Computed values

| Crystal | Symmetry | System | Functional | Remark | Result | experiment |
|---|---|---|---|---|---|---|
| Hf4Ru5In | R-3m, #166 | - | r2SCAN meta-GGA | - | ΔHf -0.75 eV/atom | - |
| HfTa2N(001) surface | P4/nmm, #129 | - | PET-MAD, on structures that it relaxed and DFT didn't | on (001), O next to Hf, H to N | co-adsorption energy of neighbouring H2O fragments from a machine-learning interatomic potential at its own optimised geometries -0.93 eV | - |
| CaRhIn4 | Pmma, #51 | - | r2SCAN meta-GGA | - | elongation of the equilibrium crystal shape 1.09; flatness of the Wulff polyhedron 1.006; surface area fraction of the dominant form on the equilibrium crystal shape 38 %; Wulff-shape surface energy Σγ_hkl A_hkl/ΣA_hkl 0.87 J/m^2; formation energy at a particle size of 5 nm -0.366 eV/atom; equilibrium morphology sphericity 0.96 | - |
| AgMg2AlS4 | I-42m, #121 | - | the study of doping limits (r2SCAN, against HSE06's band edges) | - | depth of the n-type pinning level below the bottom of the conduction band 1.12 eV; p-type doping limit above the VBM 0.74 eV; higher of the two doping limits, each measured into the gap from its band edge 1.12 eV | - |
| Ce11O20 | P-1 | - | HSE06 hybrid DFT | - | computed energy band gap 0.08 eV | - |
| CsMgScSe3 | Cmcm, #63 | neutral selenium vacancy (V_Se), at the Se-rich extreme | HSE06 hybrid DFT | - | formation enthalpy 3.59 eV | - |
| TiMnPt2(111) surface | P4/mmm, #123 | - | BEEF-vdW, on RPBE's structures | - | adsorption energy ΔE_O calculated with the BEEF-vdW functional -1.09 eV; adsorption energy ΔE_N calculated with the BEEF-vdW functional -0.50 eV; BEEF-vdW adsorption energy of N relative to that of O 0.59 eV | - |
| MgCd2ZnSe4 | I-42m, #121 | - | r2SCAN meta-GGA | - | electronic part of the relative permittivity at the r²SCAN level 5.77 | - |
| Ba5ScO6(131) surface | C2/m, #12 | - | r2SCAN meta-GGA | - | γ_surf 0.35 J/m^2 | - |
| SrNiSn3(100) surface | I4mm, #107 | without spin polarization | r2SCAN meta-GGA | - | WF 3.81 eV | - |
| Ba2TiO4 | P21/c | - | HSE06 hybrid DFT | - | ΔHf -3.12 eV/atom | formation enthalpy -2243 kJ/mol |
| La27Pt17Sn | P1, #1 | - | r2SCAN meta-GGA | - | V/N 28.3 Å³/atom | - |
| In2TeS4(121) surface | I4/m, #87 | - | r2SCAN meta-GGA | - | γ_surf 0.33 J/m^2 | - |
| Y6C2N | C2/m, #12 | without spin polarization | r2SCAN meta-GGA | - | ΔHf -0.69 eV/atom | - |
| BaNi2Al9 | P6/mmm | - | r2SCAN meta-GGA | - | net magnetization 0.00 μ_B/atom | - |
| Ga16Sn7OsO32 | Cm | - | HSE06 hybrid DFT | - | computed energy band gap 1.79 eV | - |
| PtGe2 | Pnnm, #58 | - | r2SCAN, harmonic | - | r2SCAN frequency of the lowest optical mode at Γ (negative values denote imaginary frequencies) 80 cm-1; r2SCAN maximum zone-center phonon frequency without the nonanalytic correction 253 cm-1; lowest cell-doubling phonon frequency (r2SCAN, negative if imaginary) 46 cm-1; most negative vibrational frequency with the r2SCAN meta-GGA (0 if all frequencies are real) 0 cm-1; highest frequency in the r²SCAN phonon dispersion 253 cm-1; r2SCAN phonon frequency averaged over all modes 151 cm-1 | - |
| V4W3Al | R3m, #160 | - | r2SCAN meta-GGA | - | maximum local magnetic moment 0.93 μ_B; magnetisation μ0M 0.00 T; abs(P(EF)) 1 %; lowest energy among non-FM spin configurations, referenced to FM -8 meV per magnetic atom | - |
| Al4SnBi2Te | I-42m, #121 | - | an optimally tuned hybrid (PBE-based) | - | tuned SR EXX fraction 29.3 %; spread of the WF selected for tuning 4.35 Å² | - |
| Hf3Si | P42/n, #86 | - | r2SCAN meta-GGA | - | G 73 GPa; Young's modulus 186 GPa | - |
| Al2SnO5 | Cmcm, #63 | nickel incorporated on the aluminum sublattice (Ni_Al) | r2SCAN, against HSE06's band edges | - | donor ionisation energy (EC − ED) 3.14 eV; acceptor level position above Ev 2.62 eV; depth ΔE of the deepest defect level from the closer of Ec and Ev 2.47 eV | - |
| Al4SnC4 | P63mc, #186 | - | r2SCAN meta-GGA | - | V/N 12.5 Å³/atom | - |
| Ca(OH)2 | P21/c, #14 | - | r2SCAN meta-GGA | - | G 36 GPa; Young's modulus 88 GPa | Ca(OH)2 (P-3m1): shear modulus 20.9 GPa (single crystal, Brillouin scattering); Ca(OH)2 (P-3m1): Young's modulus 38 GPa |
| NiSiO3(110) surface | C2/c, #15 | - | r2SCAN+U | with the H2O split | H2O adsorption energy (ΔE_ads) at a cationic metal or metalloid center -1.64 eV; adsorption energy difference (H2O minus NH3) at a metal or metalloid cation site -0.38 eV | - |
| Ba3Lu2O6(100) surface | I4/mmm, #139 | - | r2SCAN meta-GGA | - | γ_surf 0.82 J/m^2 | - |
| Y3Mg2Pd3 | Cmcm, #63 | - | r2SCAN meta-GGA | - | crystallographic density Dx 5.93 g/cm³; energy above the lowest-energy combination of other phases 48 meV per atom; cohesive energy Ec 4.21 eV/atom; total DOS at the Fermi energy 0.74 per eV per atom | - |
| Ho2Sn2O7 pyrochlore(111) surface | - | - | r2SCAN meta-GGA | may be polar | γ_surf 1.62 J/m^2 | - |
| In6Sn7(02-21) surface | R-3m, #166 | - | RPBE | - | γ_surf 0.22 J/m^2 | - |
| La2ZnO4 | Cmce, #64 | - | HSEsol | - | net magnetization 0.00 μ_B/atom | - |
| Mg8Hg3ZnSe12 | P1, #1 | - | HSEsol | - | ΔHf -1.08 eV/atom | - |
| LaIrO4(001) surface | P21/c, #14 | - | r2SCAN meta-GGA | - | WF 4.22 eV | - |
| Ag2ZnSiO4 | Pc, #7 | - | r2SCAN meta-GGA | - | OH adsorption free energy 1.32 eV; OER overpotential 1.24 V; ΔG(OH* → O*) 2.47 eV; absolute deviation of ΔG_O − ΔG_OH from 1.6 eV 0.87 eV | - |